At the HSE06@PBE level, CuPt-ordered InGaP2 [R3m] (under biaxial strain of +2% in the (0001) plane, other dimensions fixed) shows a calculated smallest direct gap of 0.986 eV. In the lab, unstrained Ga0.5In0.5P (CuPt-ordered, R3m) shows a band gap of 1.85 eV (298 K, ordered alloy, smallest gap observed).
According to HSE06@PBE, barium strontium hafnium oxide (BaSrHf2O6) [Fm-3m] ((001) plane strained biaxially by -3.6%) has a calculated smallest direct gap of 5.380 eV.
According to GGA-PBE, CoAl (cobalt monoaluminide) [P2_13] (same cell size and shape as CoSi) (remark: doubtful: the gap is so narrow that the bands may be crossed or inverted) has a calculated smallest direct gap of 0.028 eV.
According to GLLB-SC, HfCl4 (hafnium(IV) chloride) [P2/c] has a calculated smallest direct gap of 6.403 eV.
At the AM05 level, gallium aluminum nitride (GaAlN2) [P3m1] shows a calculated smallest direct gap of 2.685 eV.
At the r²SCAN level, indium gallium aluminum sulfide (In2GaAlS6) [P-6m2] (at a pressure of 1.5 GPa) shows a calculated smallest direct gap of 0.876 eV.
At the HSE03 level, WMoS2Se2 [Cm] (+3.6% uniaxial strain along [001]) shows a calculated smallest direct gap of 1.778 eV. Experimentally, WMoS2Se2 (alloy, P63/mmc) has an optical gap of 1.74 eV (nanostructure, UV-Vis absorbance).
According to GW (G₀W₀@PBEsol), zinc-blende ZnSe [F-43m] has a calculated smallest direct gap of 2.277 eV. In the lab, ZnSe (F-43m) shows a band gap of 2.7 eV (p-type).
At the GGA-PBEsol level, magnesium zinc aluminum nitride (Mg3Zn3Al4N8) [C2] (under uniaxial strain of +3% in the [010] direction) shows a calculated smallest direct gap of 1.999 eV.
According to GGA-PBEsol, an isolated sheet of GaS (gallium monosulfide) has a calculated smallest direct gap of 2.359 eV.
According to HSE06@PBE, magnesium cadmium telluride (MgCdTe2) [R3m] (under biaxial strain of -3% in the (0001) plane, other dimensions fixed) has a calculated smallest direct gap of 2.286 eV.
According to PBE+SOC, CdZnS2 [P3m1] (-1% uniaxial strain along [0001]) has a calculated smallest direct gap of 1.459 eV.
According to GGA-PBEsol, AlBAs2 [I212121] (-2% uniaxial strain along [001]) has a calculated smallest direct gap of 0.583 eV.
At the HSEsol level, LaScO3 [P3m1] shows a calculated smallest direct gap of 4.154 eV. Measurements on LaScO3 (Pnma) find a band gap of 6.0 eV (onset of optical conductivity).
According to LDA, tungsten molybdenum oxide (WMoO6) [P4cc] (under biaxial strain of -2.25% in the (001) plane, other dimensions fixed) has a calculated smallest direct gap of 0.829 eV.
According to GW (G₀W₀@PBE), zinc blende cadmium(II) telluride [F-43m] ((111) plane strained biaxially by +3%) has a calculated smallest direct gap of 1.089 eV. Experimentally, unstrained CdTe (F-43m) has a band gap of 1.5 eV (bulk).
At the r²SCAN+rVV10 level, beta-stannous selenide (remark: doubtful) shows a calculated smallest direct gap of 0.952 eV. When SnSe (orthorhombic, Pnma) is measured, the smallest direct gap is 1.2 eV (300 K).
At the GGA-PBEsol level, Pb2O3 (dilead trioxide) [P2_1/c] (under uniaxial strain of +3.6% in the [100] direction) shows a calculated smallest direct gap of 1.220 eV.
At the PBE+D3 level, indium gallium phosphide (In2GaP3) [Imm2] (under uniaxial strain of +0.75% in the [100] direction) shows a calculated smallest direct gap of 0.724 eV.
According to GGA-PBE, lead titanium hafnium oxide (Pb2TiHfO6) [P4/mmm] has a calculated smallest direct gap of 1.658 eV.
At the HSE level, rock-salt BaSe [Fm-3m] shows a calculated smallest direct gap of 3.205 eV. When BaSe (Fm-3m) is measured, the smallest direct gap is 3.66 eV (NaCl structure, 2 K, at X).
At the revTPSS level, hafnium tungsten oxide (HfWO5) [I4mm] shows a calculated smallest direct gap of 1.591 eV.
According to B3LYP, kochkarite (PbBi4Te7) (at a pressure of 4 GPa) (remark: doubtful: the step to a band edge, which was taken from another method's bands, may not hold here) has a calculated smallest direct gap of 0.954 eV. In the lab, PbBi4Te7 (P-3m1) at ambient pressure shows a band gap of 0.2 eV.
At the LDA level, magnesium zinc selenide (MgZnSe2) [R3m] shows a calculated smallest direct gap of 1.582 eV.
At the HSE06@PBE level, barium calcium fluoride (BaCaF4) [R-3m] (under biaxial strain of +1.5% in the (11-20) plane, other dimensions fixed) shows a calculated smallest direct gap of 8.706 eV.
At the HSE06@PBE level, Cd3SSe2 [I-4m2] shows a calculated smallest direct gap of 1.416 eV.
At the HSE06@PBE level, In8Se7S [Pm] shows a calculated smallest direct gap of 1.087 eV.
At the PBE+D3(BJ) level, MoSSe [P-6m2] ((0001) plane strained biaxially by +1.6%) shows a calculated smallest direct gap of 0.701 eV.
At the HSE06@PBE level, BN (boron nitride) [P-6m2] (under biaxial strain of +3% in the (0001) plane, other dimensions fixed) shows a calculated smallest direct gap of 5.551 eV. As measured, BN (hexagonal (layered), P63/mmc) has a smallest direct gap of 6.42 eV (film, 300 K, photocurrent excitation spectroscopy).
At the vdW-DF-cx level, TiSSe [P6_3mc] (same cell size and shape as SnSSe) (remark: doubtful: the gap is so narrow that the bands may be crossed or inverted) shows a calculated smallest direct gap of 0.141 eV.
According to PBE0, BiSbTe3 [R3m] has a calculated smallest direct gap of 0.777 eV.
According to HSE, an isolated sheet of SnSe2 (stannic selenide) (in-plane strain: +3%, biaxial) has a calculated smallest direct gap of 1.877 eV.